First-principles data

compound; symmetry; case; method; remark; result; experiment
Ba2TeO; P4/mmm; -; PET-OMAD-S (machine-learned potential); -; atomic volume 34 Å^3/atom; Ba2TeO (P4/nmm): volume 31.49 Å³/atom (200 K, diffraction)
RbB2NbO6; R-3; -; DFT-PBEsol; -; calculated bandgap energy 2.4 eV; -
HgGeS; P3m1; -; DFT-PBEsol; -; E_form -0.1 eV/atom; -
Mg2NiCu3; R-3m; -; DFT-r2SCAN; -; "cell length a 4.853 Å; lattice constant c 12.09 Å; ρ 6.017 g cm⁻³; average nearest-neighbor distance ⟨d_NN⟩ 2.570 Å"; -
Tl2SeSO5; P1; fixed Cs2SeSO5 cell; DFT-HSE06; -; "average nearest-neighbor distance ⟨d_NN⟩ 1.830 Å; avg. 1NN shell distance (Tl site) 3.187 Å"; -
LiCuGa2Se4; I-4; +1.5% uniaxial strain along [110], other dimensions held; DFT-r2SCAN; doubtful; static dielectric constant 10; -
NbOsBi; F-43m; fixed NbOsSb cell; DFT-PBEsol; -; lowest ω_opt(Γ) (< 0 if imaginary) 178.1 cm^-1; -
CaAg2Ge2; I4/mmm; -; DFT-r2SCAN; -; atomic volume 20 Å^3/atom; volume 20.49 Å³/atom (diffraction)
ScRuGe; P-62m; -; DFT-r2SCAN; -; "ρ 7.512 g cm⁻³; average nearest-neighbor distance ⟨d_NN⟩ 2.596 Å; cell length a 6.951 Å; lattice constant c 3.465 Å; ⟨d_NN⟩ (Ru site, 12-fold coordination) 2.850 Å"; a = 6.948 Å (Guinier powder X-ray diffraction)
ScSb3Se4Te2; Pm; -; HSE06+D3(BJ); -; calculated bandgap energy 0.7 eV; -
Ag2CuPSe4; I-4; -; MS-PBEl; -; atomic volume 24 Å^3/atom; -
Ba2AuN; R-3m; -; DFT-PBEsol; -; lowest ω_opt(Γ) (< 0 if imaginary) 54.04 cm^-1; -
BeHgSn2As4; I-42m; -; MACE-MPA-0 (machine-learned potential); -; "C44 29.01 GPa; isotropic Poisson ratio (VRH) 0.341; longitudinal wave velocity of the polycrystalline aggregate 3.715 km s⁻¹; isotropic aggregate V_S 1.826 km s⁻¹; Θ_D (elastic) 206.6 K"; -
B3P2N; P3m1; -; GW (G₀W₀@HSE06); -; calculated direct band gap 2.454 eV; -
CdIn4P4Se; R3m; -; PET-OMAD-S (machine-learned potential); -; compression modulus 61 GPa; -
Mg3NSb; Pm-3m; -; DFT-r2SCAN; -; calculated bandgap energy 1.2 eV; Mg3NSb (Pm-3m): smallest direct gap 1.3 eV (film, 295 K, optical absorption onset)
Li2PtS2; Cmc21; -; DFT-HSE06; -; calculated bandgap energy 2.0 eV; -
BaAlBO3F2; P63/m; -; DFT-PBEsol; doubtful; κ_L perpendicular to c at 300 K 2.432 W/mK; -
Pd5SnSe2; I4/mmm; -3% biaxial strain in the (001) plane; r²SCAN+D3(BJ); -; "cell length a 3.860 Å; lattice constant c 18.61 Å; ρ 9.685 g cm⁻³; average nearest-neighbor distance ⟨d_NN⟩ 2.549 Å; shortest Pd–neighbor distance in the first coordination shell 2.489 Å; maximum distance from Pd to its first-shell neighbors 2.822 Å"; -
TaIrSi; F-43m; -; DFT-HSE06; -; E_form -0.9 eV/atom; -
ZrCu2Ga2; I4/mmm; -; DFT-HSE06; -; atomic volume 16 Å^3/atom; -
TaPt; P4/nmm; biaxially strained by -1.5% in the (100) plane; PBEsol+SOC; -; calculated bandgap energy 0.0 eV; unstrained TaPt (phase not stated): band gap 0 eV (a metal, no gap)
ZrW2O8; P-3m1; -; r²SCAN+D3(BJ); -; m_e* 0.81 m₀; -
PtTe; R-3m; [1-100] axis strained uniaxially by +1.2%; N12-SX; -; "N(E) within ~0.2 eV of E_F 0.376 states/eV per atom; mean Fermi velocity ⟨v_F⟩ 9.500 10⁵ m/s"; -